{"compound": "HfTi5Si6", "space_group": "Pmmm", "system": "at 10 GPa", "method": "r²SCAN", "calculated band gap [eV]": 0.00}
{"compound": "HfNb3O8", "space_group": "Pmmm", "system": "-0.8% biaxial strain parallel to (001)", "method": "MACE-MPA-0 (machine-learned potential)", "volume [Å³/atom]": 12.3}
{"compound": "NiCu2Al", "space_group": "R3m", "method": "MACE-MPA-0 (machine-learned potential)", "shear modulus (Hill average) [GPa]": 52.05, "Young's modulus (Hill average) [GPa]": 138.2, "elastic constant C11 [GPa]": 208.6, "elastic constant C12 [GPa]": 92.98, "elastic constant C13 [GPa]": 86.42, "elastic constant C33 [GPa]": 258.2}
{"compound": "2H-germanium", "system": "-1.6% biaxial strain parallel to (10-10)", "method": "Tersoff (force field)", "volume [Å³/atom]": 22.1, "experiment": "unstrained Ge (Fd-3m): volume = 22.64 Å³/atom (298 K, diffraction)"}
{"compound": "Al4MgO8Zn", "space_group": "F-43m", "method": "SevenNet-l3i5 (machine-learned potential)", "volume [Å³/atom]": 9.8}
{"compound": "Ga2AlAs3", "space_group": "P63mc", "method": "PBE+D3(BJ)", "hole mass (harmonic mean over directions) [m_e]": 0.126}
{"compound": "ordered SnS1.5Se0.5", "space_group": "P3m1", "system": "ε_biax = +2% in the (0001) plane, all other strains zero", "method": "GW (G₀W₀@PBE)", "calculated smallest direct gap [eV]": 1.667}
{"compound": "PdO2", "space_group": "I41/amd", "system": "-1.5% uniaxial strain along [001]", "method": "PBE", "volume [Å³/atom]": 12.8}
{"compound": "AgCuSn2", "space_group": "P-6m2", "method": "PBE", "density of states within about 0.2 eV of the Fermi level [states/eV per atom]": 0.381}
{"compound": "Heusler LiAg2In", "space_group": "Fm-3m", "method": "PBE", "density of states within about 0.2 eV of the Fermi level [states/eV per atom]": 0.289, "mean Fermi velocity [10⁵ m/s]": 12.15}
{"compound": "Dy2IrNi", "space_group": "Fm-3m", "method": "PBEsol", "volume [Å³/atom]": 18.6}
{"compound": "zinc-blende ZnS", "space_group": "F-43m", "system": "+2.4% biaxial strain in the (001) plane", "method": "GW (G₀W₀@PBE)", "calculated band gap [eV]": 3.13, "experiment": "unstrained ZnS (sphalerite, F-43m): band gap = 3.54 eV (298 K)"}
{"compound": "germanium monosulfide (GeS)", "system": "free-standing 2D crystal, under an in-plane biaxial strain of +1%", "method": "r²SCAN", "calculated smallest direct gap [eV]": 2.233}
{"compound": "ordered W0.375Mo0.625N", "space_group": "C2/m", "system": "uniaxial ε_[001] = +2%, ε⊥ = 0", "method": "r²SCAN", "mean distance to the nearest neighbour [Å]": 2.161, "shortest distance from W to its first shell of neighbours [Å]": 2.152, "longest distance from W to its first shell of neighbours [Å]": 2.224}
{"compound": "RhNiCu", "space_group": "P3m1", "system": "on the lattice of CoNiCu", "method": "PBEsol", "mean distance to the nearest neighbour [Å]": 2.429, "mean distance from the Rh site to its 12 nearest neighbours [Å]": 2.497}
{"compound": "Ba3O9SrTa2", "space_group": "P-3m1", "system": "-1.6% biaxial strain parallel to (11-20)", "method": "r²SCAN", "remark": "doubtful", "hole mass (harmonic mean over directions) [m_e]": 1.652}